{"formula": "Nb3Au2", "sg": "I4/mmm", "case": "Pb substituting for Au, 1 in 10", "xc": "AM05", "remark": "doubtful: it includes the strain energy of another functional's geometry", "substitution energy [eV]": 1.1}
{"formula": "Cu3Nb2O8", "sg": "P-1", "case": "W substituting for Nb, 1 in 4", "xc": "SOGGA11", "remark": "not the ground state; doubtful: it includes the strain energy of another functional's geometry", "substitution energy [eV]": 1.3}
{"formula": "tetragonal Ga4SiSr2Zn3", "sg": "P-4m2", "case": "Va_Ga (q = 0) center (site 1 of 3), 30-atom simulation cell", "xc": "WC", "density of states within about 0.4 eV of the Fermi level [states/eV per atom]": 0.340}
{"formula": "rhombohedral GaInO4Zn", "sg": "R3m", "case": "Zr_Zn center, 1 out of 7", "xc": "HSE", "calculated widest gap near the Fermi level [eV]": 2.717, "calculated gap between filled and empty levels [eV]": 0.000, "measured": "undoped GaInO4Zn (R-3m): band gap = 3.27 eV (powder, optical gap)"}
{"formula": "ZrO2", "sg": "Pca21", "case": "(110) surface, 3.6 Å film", "xc": "rigid-ion Morse (force field)", "surface energy [J/m2]": 2.3, "measured": "ZrO2 (phase not stated): mean surface energy = 0.6 J/m²"}
{"formula": "monoclinic MgO6V2", "sg": "C2/c", "case": "(001) facet, thickness t = 10.8 Å", "xc": "PBEsol+U", "ionization energy [eV]": 7.9}
{"formula": "monoclinic Cu2GeHgS3Te", "sg": "Cm", "case": "P_Te center, 1 out of 4", "xc": "r²SCAN", "lattice constant a [Å]": 7.997, "lattice constant b [Å]": 7.916, "lattice constant c [Å]": 6.691, "mean distance from the doped site to its 4 nearest neighbours [Å]": 2.305, "change in volume per atom [%]": -2.328}
{"formula": "Si2AsNO", "sg": "P21", "xc": "LAK", "calculated band gap [eV]": 3.3}
{"formula": "triclinic PbS5SeSn5", "sg": "P1", "xc": "GGA-PBEsol", "mean distance from S to its 6 nearest neighbours [Å]": 2.892}
{"formula": "IrPdGe2", "sg": "Pmn21", "xc": "PET-OMAD-S (machine-learned potential)", "volume [Å³/atom]": 16}
{"formula": "monoclinic ordered Mg0.25Cd0.5Hg0.25S", "sg": "Pm", "case": "H_i (q = 0) center, 32-atom simulation cell", "xc": "AM05", "calculated widest gap near the Fermi level [eV]": 1.049, "calculated gap between filled and empty levels [eV]": 0.000}
{"formula": "tetragonal Co3FeGa2", "sg": "P4/mmm", "case": "(110) facet, thickness t = 8.0 Å", "xc": "HSE", "net moment [μB/atom]": 1.3}
{"formula": "rhombohedral CaMn2O6Sn", "sg": "R3", "case": "Mg_Mn center (site 2 of 2), 1 out of 8", "xc": "BEEF-vdW", "net spin moment of the cell [μB]": 27, "largest spin moment on one atom [μB]": 4.356}
{"formula": "monoclinic Cd2MgSTe2", "sg": "Cm", "case": "(010) facet, thickness t = 6.6 Å", "xc": "r²SCAN", "ionization energy [eV]": 5.9}
{"formula": "monoclinic HfSe4Te", "sg": "C2/m", "xc": "HSE06+D3", "calculated smallest direct gap [eV]": 1.088, "hole mass (harmonic mean over directions) [m_e]": 0.216}
{"formula": "rhombohedral CoCu2Ni", "sg": "R3m", "case": "(11-20) facet, thickness t = 6.2 Å", "xc": "HISS", "calculated band gap [eV]": 0.0}
{"formula": "monoclinic Br2Cl4Cs2Zr", "sg": "C2/m", "case": "(001) facet, thickness t = 12.2 Å", "xc": "LDA", "remark": "doubtful: it includes the strain energy of another functional's geometry", "surface energy [J/m2]": 0.1}
{"formula": "Bi2Ni3Te2", "case": "(001)-oriented slab, ~12 Å thick, indexed on the ordered crystal's axes, outermost Bi replaced by As", "xc": "HISS", "work function [eV]": 5.1}
{"formula": "monoclinic ordered Zr0.5Ti0.5Se2", "sg": "P2/m", "case": "C_Se center (next to 1 Ti and 2 Zr), 1 out of 16", "xc": "rVV10", "density of states within about 0.4 eV of the Fermi level [states/eV per atom]": 0.341}
{"formula": "Y8RuCu2", "case": "(110) film, about 10 Å thick (on the ordered crystal's own axes), with La for the outermost Y", "xc": "r²SCAN", "density of states within about 0.2 eV of the Fermi level [states/eV per atom]": 0.735, "spin polarisation near the Fermi level [%]": -1.89, "largest spin moment on one atom [μB]": 0.197}
{"formula": "triclinic N4ZnZr8", "sg": "P-1", "xc": "r²SCAN", "lattice constant a [Å]": 3.293, "lattice constant b [Å]": 8.164, "lattice constant c [Å]": 8.165}
{"formula": "Ca5Mg4Al", "sg": "P4/mmm", "xc": "GGA-PBEsol", "energy of formation [eV/atom]": -0.1}
{"formula": "monoclinic B2CaS4", "sg": "Cc", "case": "Va_B (q = 0) center (3-fold site), 42-atom simulation cell", "xc": "r²SCAN", "net spin moment of the cell [μB]": 1}
{"formula": "DyAgPb", "sg": "P63mc", "xc": "GGA-PBEsol", "calculated band gap [eV]": 0.0}
{"formula": "orthorhombic Ir2PdY3", "sg": "Cmmm", "case": "Co_Ir center, with 25% cobalt", "xc": "r²SCAN", "density of states within about 0.4 eV of the Fermi level [states/eV per atom]": 0.463, "spin polarisation near the Fermi level [%]": 0.54}
{"formula": "CrMnAs", "sg": "P4/nmm", "case": "Mg substituting for Mn, 1 in 8", "xc": "PBEsol+DMFT", "largest lasting moment of a d shell in the paramagnet [μB]": 2.891, "largest instantaneous moment of a d shell [μB]": 3.226}
{"formula": "tetragonal AuBa2", "sg": "I4/mcm", "xc": "HSE", "density of states within about 0.2 eV of the Fermi level [states/eV per atom]": 0.852}
{"formula": "monoclinic Al2Co2Ni3", "sg": "C2/m", "xc": "GGA-PBEsol", "net moment [μB/atom]": 0.4}
{"formula": "monoclinic ordered FeSi0.75Ge1.25", "sg": "C2", "xc": "AM05", "remark": "doubtful: it includes the strain energy of another functional's geometry", "energy of mixing from FeGe2 and FeSi2 in the P42/mnm structure [meV/atom]": 16.43}
{"formula": "cubic GaNiSn", "sg": "F-43m", "case": "In_Ga center, 1 out of 8", "xc": "GGA-PBEsol", "density of states within about 0.4 eV of the Fermi level [states/eV per atom]": 0.362}
{"formula": "trigonal AlFeH6Na", "sg": "P312", "xc": "HSE", "calculated widest gap near the Fermi level [eV]": 3.507, "calculated gap between filled and empty levels [eV]": 3.507}
{"formula": "tetragonal MoNiTi2", "sg": "P4/mmm", "xc": "GGA-PBEsol", "density of states within about 0.2 eV of the Fermi level [states/eV per atom]": 0.924, "shear modulus (Hill average) [GPa]": 50.33, "Young's modulus (Hill average) [GPa]": 137.8, "elastic constant C11 [GPa]": 256.7, "elastic constant C12 [GPa]": 164.8, "elastic constant C13 [GPa]": 112.1}